PaAl4 in Imma by r2SCAN → net spin moment 0.00 μB/atom
zinc-blende AlAs by HISS → theoretical bandgap energy Eg from HISS 2.39 eV, theoretical HISS minimum direct gap minus fundamental gap 0.96 eV [expt.: band gap 2.16 eV]
CaPt2AlSi(101) surface in P4/nmm by r2SCAN → surface energy 1.17 J/m^2
GdCu4Au(311) surface in F-43m by r2SCAN → surface energy 1.50 J/m^2